Calculations on wurtzite AlAs (P63mc) (-2.4% uniaxial strain along [0001]) with DFT (PBEsol) yield an atomic volume of 22.6 A^3/atom. As measured, unstrained AlAs (F-43m) has a volume of 22.67 Å³/atom (diffraction).
With hybrid DFT (HSE06), we obtain for Bi2O2S (Pnnm) (+0.5% uniaxial strain along [001]) an atomic volume of 17.9 A^3/atom.
With DFT (PBEsol), we obtain for Sr3AlO4F (I4/mcm) an atomic volume of 13.9 A^3/atom.
With HISS, we obtain for Mo2Si (I4/mcm) an atomic volume of 14.1 A^3/atom.